DFT results

crystal  space group  system  method  remark  result  experiment
MgAl2O4  Cmcm  Ge substituting for Mg, 1 in 6  GGA-PBEsol  -  substitution energy E_sub 4.85 eV  -
Ti2RhPtGa2  P-6m2  Nb substituting for Ti, 25% Nb  LDA+SOC  -  electronic density of states near the Fermi level (within about 0.4 eV) 0.589 states/eV per atom  -
Ba2MnO4  No. 139  -  r2SCAN+rVV10  not the ground state  magnetization M 0.43 μB per atom  -
Pt8Ni(100) slab  No. 139  d_slab = 4.1 Å  r²SCAN  -  calculated bandgap energy 0.00 eV  -
Mg2CrMn3S8  No. 166  neutral v(Mn) defect, 28-atom host supercell, chemical potentials taken from the elemental phases  r²SCAN  doubtful: it includes the strain energy of another functional's geometry  formation energy 2.60 eV  -
Sr2SbBr(101) slab  No. 141  d_slab = 5.8 Å  PET-MAD-S 1.6 (machine-learned potential)  -  surface energy γ 0.37 J/m^2  -
Cd2Pb4Sn6Te10SeS  P1  -  GGA-PBEsol  -  V/N 30.0 A^3/atom  -
Se18S8I  No. 1  near pair  rVV10  -  calculated largest Eg near the Fermi energy 0.616 eV; calculated highest occupied to lowest unoccupied eigenvalue gap 0.616 eV  -
InAgCu6Ni4Sn4  No. 12  -  r²SCAN  -  ΔHf 0.01 eV atom⁻¹  -
La2Ni2SbP  P-6m2  neutral Sb-on-P antisite, 24-atom cell  GGA-PBEsol  -  electronic density of states near the Fermi level (within about 0.4 eV) 0.603 states/eV per atom  -
Hf5TiZr2O2  No. 139  -  LAK  doubtful: it includes the strain energy of another functional's geometry  enthalpy of mixing ΔH_mix from the Pm-3m end members Hf3ZrO and Ti3ZrO 10.71 meV atom⁻¹  -
Mg3Y2  No. 123  neutral v(Y) defect (8-fold site), 40 atoms per supercell  r²SCAN  -  average outward displacement of the defect's nearest neighbors -0.214 angstrom; largest atomic shift in the host crystal 0.248 angstrom  -
NbRh(001) slab  No. 10  d_slab = 18.0 Å  HSE  doubtful: it includes the strain energy of another functional's geometry  surface energy γ 2.31 J/m^2  -
CsMnO6At  No. 149  -  r²SCAN  -  cell parameter a 5.185 angstrom; cell length c 6.841 angstrom  -
HfMoSb  I4/mmm  -  HSE  -  electronic density of states near the Fermi level (within about 0.4 eV) 0.186 states/eV per atom  -
NbNiSi2  No. 129  -  r²SCAN  -  electronic density of states near the Fermi level (within about 0.2 eV) 0.403 states/eV per atom; DOS spin polarization near EF -24.31 %; largest on-site spin moment 0.403 Bohr magnetons  -
Hg10SSeTe8  No. 1  P(Te) defect (site 7 of 8), 1 in every 16 substituted  GGA-PBEsol  -  substitution energy E_sub 0.79 eV  -
TiSn3S4Te4  No. 8  I(Te) defect (site 1 of 3), 1 in every 8 substituted  HSE  -  calculated highest occupied to lowest unoccupied eigenvalue gap 0.000 eV  -
RuGeSi  No. 129  -  vdW-DF2  doubtful: it includes the strain energy of another functional's geometry  ΔHf 0.11 eV atom⁻¹  -
Fr2Na3Br5(010) slab  No. 12  d_slab = 7.0 Å  r²SCAN  -  CBM depth below vacuum 1.64 eV  -
indium vanadate-I  -  Hf(V) defect (site 1 of 2), 1 in every 4 substituted  r²SCAN  doubtful: it relaxed to a cell whose proportions differ from the given one's by over 8%  calculated largest Eg near the Fermi energy 2.600 eV; calculated highest occupied to lowest unoccupied eigenvalue gap 0.833 eV  -
Ta2NbCN2  No. 156  -  HSE  -  calculated bandgap energy 0.00 eV  -
lanthanum sulfide  No. 12  -  r²SCAN  -  calculated largest Eg near the Fermi energy 2.493 eV; calculated highest occupied to lowest unoccupied eigenvalue gap 2.493 eV  La2S3 (phase not stated): band gap = 2.7 eV
CuSnSb  P3m1  (11-20) surface, 4.0 Å film  DFT-LDA  doubtful  electronic density of states near the Fermi level (within about 0.2 eV) 0.544 states/eV per atom  -
CsYZnTe3  No. 63  -  r²SCAN  -  cell parameter a 4.422 angstrom; b 17.10 angstrom; cell length c 11.73 angstrom  a = 4.386, b = 16.712, c = 11.61 Å (153 K, X-ray diffraction, on the paper's own axes)
SrCaU2O8  No. 10  -  GGA-PBEsol  -  S-wave velocity of the polycrystalline material 2.849 km s⁻¹; Debye temperature (elastic) 403.4 K  -
Ca2RhPdSn4  No. 38  neutral Rh(Sn) defect (next to 5 Ca, 2 Pd, 1 Rh and 4 Sn), 32 atoms per supercell  HSE  -  electronic density of states near the Fermi level (within about 0.4 eV) 0.336 states/eV per atom  -
RhCo(10-10) slab  No. 164  d_slab = 6.8 Å  r²SCAN  doubtful: this method may have relaxed the cell to another structure than the given one  magnetization M 1.38 μB per atom  -
Ba2Au3InGa4  No. 115  neutral Ga(Au) defect (4-fold site), 30-atom host supercell, chemical potentials taken from the elemental phases  GGA-PBEsol  -  formation energy 0.16 eV  -
CoPt3Cu8Al2  No. 6  -  HSE  doubtful  V/N 13.4 A^3/atom  -
orthorhombic tungsten ditelluride  -  -  HSE06+D3(BJ)  -  calculated bandgap energy 0.00 eV  WTe2 (1T' monolayer, Pmn21): band gap = 0.06 eV (monolayer, film, ARPES)
CuTi2Te4  I41/amd  Sn substituting for Ti, 1 in 8  HSE  doubtful: the cells may be in different spin or electronic states, so their differences needn't come from the stated change  electronic density of states near the Fermi level (within about 0.4 eV) 0.236 states/eV per atom; DOS spin polarization near EF 25.27 %; cell spin magnetic moment 4.591 Bohr magnetons; largest on-site spin moment 0.955 Bohr magnetons  -